Calculated properties

We ran PBE+D3(BJ) on ordered NbW0.5Mo0.5Se4 [Imm2, No. 44] and found that its D(E) averaged from about 0.4 eV below to about 0.4 eV above E_F is 0.399 states/eV per atom.

We ran PBE0@PBE on Al4GaInN6 [P3m1, No. 156] (under 5 GPa pressure) and found that its calculated E_g^dir is 3.360 eV.

We ran DFT (PBE) on artroeite (AlF3H2O2Pb) (-1.2% equibiaxial strain in (001)) and found that its d_max from O to its first coordination shell is 0.984 angstrom and its out-of-plane strain normal to (001) is 0.821 %.

We ran DFT (PBE) on a two-dimensional structure of MoS4Ta and found that its E_form is -0.95 eV/atom.

When O6Pb2SnZr [P4/mmm, No. 123] (in the Ba2ZrSnO6 lattice) is calculated with SevenNet-0 (machine-learned potential), the frequency of the lowest Γ-point optical mode (negative values denote imaginary frequencies) is -123.3 cm-1.

We ran RPBE on CrO4W [Cmmm, No. 65] ([001] axis strained uniaxially by +1%) and found that its D(E) averaged from about 0.4 eV below to about 0.4 eV above E_F is 0.192 states/eV per atom and its largest atomic spin magnetic moment is 2.660 μB.

When COTiZn [R3m, No. 160] (+1% equibiaxial strain in (10-10)) is calculated with DFT (PBE), the calculated energy band gap is 0.00 eV.

We ran EAM (force field) on body-centered cubic Ni and found that its average volume per atom is 11.0 Å3/atom. In the lab, Ni (Fm-3m) shows a volume of 10.94 Å³/atom (293 K, diffraction).

We ran DFT (PBEsol) on Sr2HfSnS6 [P-3m1] (at 4.5 GPa) (remark: doubtful: the gap is so narrow that the bands may be crossed or inverted) and found that its calculated E_g^dir is 0.196 eV.

When Cl6K2PbSn [P4/mmm, No. 123] is calculated with WC, the calculated E_g^dir is 1.132 eV.

We ran DFT (PBEsol) on La2O6PbZr [R-3, No. 148] and found that its average volume per atom is 16.1 Å3/atom.

When NbO4Y [P2/c, No. 13] is calculated with DFT (r2SCAN), the Debye temperature from elastic constants is 513.9 K.

When GeO7Sc2Si [Cm, No. 8] is calculated with rigid-ion Morse (force field), the modulus of rigidity (Hill average) is 70.38 GPa, the Young's modulus (Voigt–Reuss–Hill average) is 184.3 GPa, the isotropic Poisson ratio (VRH) is 0.310, the longitudinal sound speed in the polycrystalline material is 8.233 km s⁻¹, the shear sound speed (polycrystalline) is 4.323 km s⁻¹ and the Debye temperature from elastic constants is 626.4 K.

When HfS8VW2 [Pmm2, No. 25] is calculated with MACE-MPA-0 (machine-learned potential) (remark: doubtful: it includes the strain energy of another functional's geometry), the E_form is -0.90 eV/atom.

We ran WC on a two-dimensional structure of OPb and found that its harmonic mean of the directional hole effective masses is 1.603 m_e.

When Al4NiPt3 [R3, No. 146] (+1.2% equibiaxial strain in (0001)) is calculated with DFT (PBEsol), the calculated energy band gap is 0.00 eV.

We ran DFT (PBE) on CuZnO2 [P4/mmm] and found that its D(E) averaged from about 0.2 eV below to about 0.2 eV above E_F is 0.384 states/eV per atom and its average Fermi velocity is 4.479 10⁵ m/s.

When TiIrSi2 [P21/m] is calculated with DFT (PBEsol), the average volume per atom is 14.0 Å3/atom.

When Fe3Ni3C2 [C2] (-4.5% uniaxial strain along [001]) is calculated with DFT (r2SCAN), the magnetic moment per atom is 0.95 μB/atom.

When Cr10FeSb6 [P-31m, No. 162] is calculated with DFT (PBE), the largest atomic spin magnetic moment is 3.150 μB.

We ran WC on AsGaIn2P2 [Imm2, No. 44] (-0.75% equibiaxial strain in (001)) and found that its total energy per atom referenced to zero strain is 0.964 meV per atom and its direction-averaged in-plane stress σ_ip (positive for tension) is -0.736 GPa.

We ran optB88-vdW on CoFeNiPt [Pmmm, No. 47] (+1.6% equibiaxial strain in (010)) and found that its calculated energy band gap is 0.00 eV.

When CoCuNi [C2, No. 5] (-4.5% equibiaxial strain in (010)) is calculated with DFT (PBE), the magnetic moment per atom is 0.73 μB/atom.

We ran DFT (PBE) on CuI2P2Ru2 [F-43m, No. 216] ([111] axis strained uniaxially by -1%) and found that its D(E) averaged from about 0.4 eV below to about 0.4 eV above E_F is 0.436 states/eV per atom and its total energy per atom referenced to zero strain is 0.778 meV per atom.